First-principles data

| formula | space group | case | functional | remark | result | experiment |
|---|---|---|---|---|---|---|
| Ga3P2N | Cmc21 | +2.4% [001] uniaxial strain | LDA | - | electron band mass 0.12 mₑ | - |
| TlGaCr4C2 | P-6m2 | - | r2SCAN | doubtful: it includes the strain energy of another functional's geometry | enthalpy of formation 0.19 eV atom⁻¹ | - |
| fluorite-type purple plague | - | - | r2SCAN+D4 | - | cell volume per atom 17.9 A^3/atom | volume = 18.00 Å³/atom (diffraction) |
| GaSc4YN6 | Cmmm | - | PET-MAD-S 1.6 (machine-learned potential) | - | VRH shear modulus G 140.2 GPa; modulus of elasticity (Hill average) 335.9 GPa; Hill-averaged Poisson ratio 0.198; longitudinal acoustic velocity (polycrystalline average) 8.625 km s⁻¹; vt (polycrystal) 5.291 km s⁻¹; elastic Debye temperature θD 766.4 K | - |
| CrMoC2S2 | P2/m | - | PET-OMat-S (machine-learned potential) | - | bulk elastic modulus 126 GPa | - |
| antiperovskite lithium oxychloride | - | +0.75% (111) biaxial strain | PBEsol | - | strain energy 0.310 meV per atom; mean biaxial stress (tension positive) 0.973 GPa | - |
| Ni9PtFe2 | P4/mmm | +2% (001) biaxial strain | PBE | - | mean density of states in a window of roughly ±0.4 eV centred on EF 1.060 states/eV per atom; spin polarization P close to the Fermi level -52.59 %; highest spin moment of any atom 2.837 Bohr magnetons | - |
| rock-salt HfC | Fm-3m | - | PBE | without LO-TO splitting | highest-frequency Γ mode without LO–TO splitting 433 cm^-1 | - |
| ZnCs2SeSO6 | R-3m | R-3m site ordering, fraction of unlike pairs = 0% | PBE+D3(BJ) | - | computed band gap 3.26 eV | - |
| Ti5Hf3N8 | P2/m | +2% (001) biaxial strain | r2SCAN+rVV10 | - | mean density of states in a window of roughly ±0.4 eV centred on EF 0.399 states/eV per atom | - |
| InScO3 | R-3 | +0.5% (0001) biaxial strain | PBEsol | - | lattice parameter along the a axis 5.484 Å; unit cell dimension c 15.14 Å; density 5.251 g/cc; average nearest-neighbor distance ⟨dNN⟩ 2.075 Å; shortest center-to-vertex distance in the In coordination polyhedron 2.184 Å; distance from In to its farthest first-shell neighbor 2.193 Å | - |
| TlYRbCsCl6 | F-43m | - | PBEsol | - | electron band mass 0.70 mₑ | - |
| BiSbTe3 | R-3m | - | PBE+D3(BJ) | - | lattice parameter along the a axis 4.329 Å; unit cell dimension c 60.10 Å; density 7.287 g/cc; average nearest-neighbor distance ⟨dNN⟩ 3.071 Å; shortest center-to-vertex distance in the Sb coordination polyhedron 3.017 Å; distance from Sb to its farthest first-shell neighbor 3.159 Å | - |
| Sb2SeTe2 | - | 2D sheet, in-plane εxx = εyy = +1% | HSE06@PBE | - | computed Eg (direct) 1.211 eV | - |
| GeSiCSn | Pmm2 | - | revTPSS | doubtful: it includes the strain energy of another functional's geometry | enthalpy of formation 0.35 eV atom⁻¹ | - |
| SnSe2 | - | sheet | PBE | - | E_vac − E_VBM 6.24 eV | - |
| Al4Sb3As | P-43m | - | MACE-MPA-0+D3(BJ) (machine-learned potential) | without LO-TO splitting | highest-frequency Γ mode without LO–TO splitting 316 cm^-1 | - |
| Sr2HfZrO6 | C2/m | - | PBE | - | lattice parameter along the a axis 10.08 Å; length of lattice vector b 5.846 Å; unit cell dimension c 5.855 Å; density 6.391 g/cc; average nearest-neighbor distance ⟨dNN⟩ 2.179 Å | - |
| lanthanum antimonide (LaSb) | Fm-3m | lattice fixed to that of ErSb | revPBE | - | mean density of states in a window of roughly ±0.2 eV centred on EF 0.168 states/eV per atom; mean Fermi velocity ⟨vF⟩ 5.029 10⁵ m/s | - |
| TiZr3O6S2 | Pm | - | SevenNet-l3i5 (machine-learned potential) | - | enthalpy of formation -2.68 eV atom⁻¹ | - |
| Sn4GeSi3 | R3m | - | PET-OMat-S (machine-learned potential) | - | elastic stiffness coefficient c44 17.31 GPa | - |
| In2CdMg2SiO8 | Cm | (001)-plane biaxial strain: +1.6%, cell clamped out of plane | PW91 | - | computed Eg (direct) 1.374 eV | - |
| CdZnSn2O6 | R3 | +4.5% shear strain between [11-20] and [0001] | PBE | - | strain energy 1.538 meV per atom; shear stress σs 0.850 GPa | - |
| Ta2TiN3 | I4/mmm | - | WC | doubtful: it includes the strain energy of another functional's geometry | enthalpy of formation -1.34 eV atom⁻¹ | - |
| RhPdCoFe | Pmmm | - | vdW-DF-cx | - | net magnetic moment μ 1.37 μB per atom | - |
| Bi2AuAgK4 | C2/m | (100)-plane biaxial strain: +1%, cell clamped out of plane | PBE | - | computed band gap 0.79 eV | - |
| GeZn2O3 | Cm | - | RPBE | - | electron band mass 0.43 mₑ | - |
| GaAl | P4/mmm | at 4 gigapascals | PBE | doubtful | mean density of states in a window of roughly ±0.2 eV centred on EF 0.368 states/eV per atom | - |
| NiAs-type iron telluride | - | -0.5% [0001] uniaxial strain | MACE-MPA-0 (machine-learned potential) | - | strain energy 0.157 meV per atom; tension-positive uniaxial stress -0.538 GPa | - |
| tetragonal lanthanum oxychloride | - | +3% (001) biaxial strain | PBE | - | ε(0) 23.0 | LaOCl (P4/nmm): static permittivity = 10.8 (nanostructure, along c) |
| rutile-type iridium oxide | - | -3% [110] uniaxial strain | PBEsol | without LO-TO splitting | highest-frequency Γ mode without LO–TO splitting 826 cm^-1 | unstrained IrO2 (rutile, P42/mnm): highest zone-centre phonon = 752 cm⁻¹ (Raman scattering) |
| Mo3WN4 | Imm2 | -1.2% [001] uniaxial strain | LDA | - | cell volume per atom 9.8 A^3/atom | - |